DFT results

## VIr2NiSi4 (No. 123)
PET-OMat-S (machine-learned potential) results
shear modulus (Hill average): 61.56 GPa
Young's modulus (Hill average): 168.0 GPa
Poisson's ratio (Hill average): 0.365
longitudinal speed of sound in a polycrystal: 5.402 km/s
transverse speed of sound in a polycrystal: 2.492 km/s
elastic Debye temperature: 358.3 K

## wurtzite InN (P63mc)
GGA-PBEsol results
remark: doubtful
shear modulus (Hill average): 51.72 GPa
Young's modulus (Hill average): 137.6 GPa
elastic constant C11: 210.7 GPa
elastic constant C12: 110.1 GPa
elastic constant C13: 88.02 GPa
elastic constant C33: 222.0 GPa
measured: C12 = 104 GPa (wurtzite, 300 K); InN (P63mc): C11 = 225 GPa (film, grazing-incidence inelastic x-ray scattering), C13 = 108 GPa (film, grazing-incidence inelastic x-ray scattering), C33 = 265 GPa (film, grazing-incidence inelastic x-ray scattering)

## Ti3PtGe4 (No. 6)
PET-OMAD-S (machine-learned potential) results
shear modulus (Hill average): 39.75 GPa
Young's modulus (Hill average): 107.9 GPa

## hexagonal-diamond Ge (P63/mmc)
PET-OMat-S (machine-learned potential) results
shear modulus (Hill average): 40.60 GPa
Young's modulus (Hill average): 96.66 GPa
elastic constant C11: 110.2 GPa
elastic constant C12: 30.68 GPa
elastic constant C13: 13.63 GPa
elastic constant C33: 132.1 GPa
measured: Ge (Fd-3m): shear modulus = 55.3 GPa, Young's modulus = 128 GPa

## delafossite AuAlO2 (No. 166)
GGA-PBE results
shear modulus (Hill average): 72.31 GPa
Young's modulus (Hill average): 190.4 GPa
elastic constant C11: 291.9 GPa
elastic constant C12: 91.43 GPa
elastic constant C13: 91.63 GPa

## MoCoSi4 (R-3m)
MACE-MPA-0 (machine-learned potential) results
shear modulus (Hill average): 75.45 GPa
Young's modulus (Hill average): 192.7 GPa
elastic constant C11: 213.8 GPa
elastic constant C12: 119.8 GPa
elastic constant C13: 87.63 GPa
elastic constant C33: 280.9 GPa

## zinc-blende SiGe (F-43m)
r²SCAN results
shear modulus (Hill average): 63.02 GPa
Young's modulus (Hill average): 152.0 GPa
energy relative to the P-6m2 structure: -0.13 meV/atom
Poisson's ratio (Hill average): 0.206
Vickers hardness (empirical estimate): 9.516 GPa

## YGaN2 (No. 123)
r²SCAN results
shear modulus (Hill average): 113.9 GPa
Young's modulus (Hill average): 279.4 GPa
elastic constant C11: 336.1 GPa
elastic constant C12: 63.45 GPa
elastic constant C13: 105.0 GPa
elastic constant C33: 311.8 GPa

## PdZnAl6 (No. 47)
PET-MAD-S 1.6 (machine-learned potential) results
shear modulus (Hill average): 43.88 GPa
Young's modulus (Hill average): 114.0 GPa

## Cr2WMoN4 (No. 156)
SevenNet-l3i5 (machine-learned potential) results
shear modulus (Hill average): 94.65 GPa
Young's modulus (Hill average): 259.0 GPa
elastic constant C11: 475.9 GPa
elastic constant C12: 246.5 GPa
elastic constant C13: 197.1 GPa
elastic constant C33: 749.5 GPa

## GeMoCSn (No. 25)
PET-OMat-S (machine-learned potential) results
shear modulus (Hill average): 23.73 GPa
Young's modulus (Hill average): 65.42 GPa
Poisson's ratio (Hill average): 0.378
longitudinal speed of sound in a polycrystal: 4.348 km/s
transverse speed of sound in a polycrystal: 1.923 km/s
elastic Debye temperature: 240.7 K

## GaIn3Sb4 (No. 38)
r²SCAN results
shear modulus (Hill average): 23.83 GPa
Young's modulus (Hill average): 60.81 GPa
Poisson's ratio (Hill average): 0.276
Vickers hardness (empirical estimate): 3.598 GPa
longitudinal speed of sound in a polycrystal: 3.722 km/s
transverse speed of sound in a polycrystal: 2.070 km/s

## MnFePt2 (No. 47)
MACE-MPA-0 (machine-learned potential) results
remark: not the ground state
shear modulus (Hill average): 71.04 GPa
Young's modulus (Hill average): 189.8 GPa
Poisson's ratio (Hill average): 0.336
longitudinal speed of sound in a polycrystal: 4.469 km/s
transverse speed of sound in a polycrystal: 2.220 km/s
elastic Debye temperature: 304.7 K

## In3Al2PSb4 (R3m)
MACE-MPA-0 (machine-learned potential) results
shear modulus (Hill average): 20.63 GPa
Young's modulus (Hill average): 54.05 GPa
elastic constant C11: 79.68 GPa
elastic constant C12: 33.04 GPa
elastic constant C13: 27.98 GPa
elastic constant C33: 89.02 GPa

## ZrGeO4 (No. 119)
GGA-PBEsol results
shear modulus (Hill average): 56.35 GPa
Young's modulus (Hill average): 153.4 GPa
elastic constant C11: 318.0 GPa
elastic constant C12: 100.9 GPa
elastic constant C13: 138.9 GPa

## hexagonal CdTe
Stillinger-Weber (force field) results
shear modulus (Hill average): 19.95 GPa
Young's modulus (Hill average): 51.78 GPa
elastic constant C11: 70.62 GPa
elastic constant C12: 30.38 GPa
elastic constant C13: 26.97 GPa
elastic constant C33: 74.13 GPa
measured: CdTe (F-43m): shear modulus = 14.2 GPa; CdTe (cubic, F-43m): Young's modulus = 36.52 GPa

## Mo2Zr2C3N (No. 166)
PET-MAD-S 1.6 (machine-learned potential) results
shear modulus (Hill average): 110.4 GPa
Young's modulus (Hill average): 290.6 GPa
elastic constant C11: 438.1 GPa
elastic constant C12: 192.9 GPa
elastic constant C13: 179.4 GPa
elastic constant C33: 395.1 GPa

## Al2InN3 (No. 71)
SevenNet-0+D3(BJ) (machine-learned potential) results
shear modulus (Hill average): 123.2 GPa
Young's modulus (Hill average): 305.8 GPa
Poisson's ratio (Hill average): 0.241
longitudinal speed of sound in a polycrystal: 7.788 km/s
transverse speed of sound in a polycrystal: 4.548 km/s
elastic Debye temperature: 701.8 K

## Ti3W2Al11 (No. 99)
EAM (force field) results
shear modulus (Hill average): 25.88 GPa
Young's modulus (Hill average): 69.87 GPa
elastic constant C11: 108.6 GPa
elastic constant C12: 76.41 GPa
elastic constant C13: 63.38 GPa
elastic constant C33: 86.38 GPa

## InGa2P3 (No. 156)
GFN1-xTB (tight binding) results
shear modulus (Hill average): 34.84 GPa
Young's modulus (Hill average): 89.84 GPa
elastic constant C11: 120.4 GPa
elastic constant C12: 46.56 GPa
elastic constant C13: 42.01 GPa
elastic constant C33: 138.6 GPa

## Zn5STe4 (No. 160)
PET-OMat-S (machine-learned potential) results
shear modulus (Hill average): 21.40 GPa
Young's modulus (Hill average): 55.34 GPa
elastic constant C11: 76.93 GPa
elastic constant C12: 31.26 GPa
elastic constant C13: 23.81 GPa
elastic constant C33: 89.57 GPa

## Be3CdS2Te2 (R3m), on the lattice of Be3ZnS2Te2
GGA-PBE results
shear modulus (Hill average): 33.07 GPa
Young's modulus (Hill average): 87.01 GPa
elastic constant C11: 124.4 GPa
elastic constant C12: 52.49 GPa
elastic constant C13: 49.88 GPa

## Na2YSe2F (No. 65)
SevenNet-0 (machine-learned potential) results
shear modulus (Hill average): 23.70 GPa
Young's modulus (Hill average): 61.30 GPa
Poisson's ratio (Hill average): 0.293
longitudinal speed of sound in a polycrystal: 4.774 km/s
transverse speed of sound in a polycrystal: 2.582 km/s
elastic Debye temperature: 296.3 K

## NdMo6Te8 (No. 148)
PET-OMat-S (machine-learned potential) results
shear modulus (Hill average): 31.23 GPa
Young's modulus (Hill average): 79.29 GPa
elastic constant C11: 84.24 GPa
elastic constant C12: 36.04 GPa
elastic constant C13: 32.91 GPa
elastic constant C33: 161.4 GPa

## In6AsSb5 (No. 156)
SevenNet-0 (machine-learned potential) results
shear modulus (Hill average): 12.74 GPa
Young's modulus (Hill average): 34.37 GPa
elastic constant C11: 55.92 GPa
elastic constant C12: 29.67 GPa
elastic constant C13: 27.97 GPa
elastic constant C33: 59.16 GPa

## orthorhombic GeS
rev-vdW-DF2 results
shear modulus (Hill average): 23.29 GPa
Young's modulus (Hill average): 56.14 GPa
Poisson's ratio (Hill average): 0.206

## Y2Lu5GaN8 (No. 123)
PET-OMat-S (machine-learned potential) results
shear modulus (Hill average): 123.5 GPa
Young's modulus (Hill average): 295.6 GPa
elastic constant C11: 323.7 GPa
elastic constant C12: 73.84 GPa
elastic constant C13: 84.57 GPa
elastic constant C33: 330.4 GPa

## AuCuSb (P4/nmm)
PET-OMat-S (machine-learned potential) results
shear modulus (Hill average): 19.58 GPa
Young's modulus (Hill average): 54.78 GPa
elastic constant C11: 111.1 GPa
elastic constant C12: 61.07 GPa
elastic constant C13: 89.88 GPa
elastic constant C33: 150.7 GPa

## RuB2 (No. 70)
PET-OMat-S (machine-learned potential) results
shear modulus (Hill average): 178.7 GPa
Young's modulus (Hill average): 444.9 GPa
Poisson's ratio (Hill average): 0.245
longitudinal speed of sound in a polycrystal: 8.361 km/s
transverse speed of sound in a polycrystal: 4.860 km/s
elastic Debye temperature: 772.5 K
measured: RuB2 (Pmmn): Young's modulus = 366 GPa (polycrystal, nanoindentation); RuB2 (orthorhombic, Pmmn): Debye temperature = 701 K (ceramic, calorimetric, heat capacity)

## S (No. 152)
DFT-LDA results
remark: doubtful: it relaxed to a cell whose proportions differ from the given one's by over 8%
shear modulus (Hill average): 16.80 GPa
Young's modulus (Hill average): 43.06 GPa
elastic constant C11: 34.21 GPa
elastic constant C12: 14.56 GPa
elastic constant C13: 35.14 GPa
elastic constant C33: 145.0 GPa
measured: S (Fddd): Young's modulus = 19.5 GPa; S (orthorhombic, Fddd): shear modulus = 5.3 GPa (single crystal, 298 K, isotropic average)

## MgGeN2 (No. 160)
PET-MAD-S 1.6 (machine-learned potential) results
shear modulus (Hill average): 82.12 GPa
Young's modulus (Hill average): 205.3 GPa
elastic constant C11: 273.8 GPa
elastic constant C12: 85.19 GPa
elastic constant C13: 47.22 GPa
elastic constant C33: 323.9 GPa

## Pb3C2Ge (No. 156)
PET-MAD-S 1.6 (machine-learned potential) results
shear modulus (Hill average): 27.14 GPa
Young's modulus (Hill average): 70.61 GPa
elastic constant C11: 96.90 GPa
elastic constant C12: 37.40 GPa
elastic constant C13: 39.51 GPa
elastic constant C33: 105.0 GPa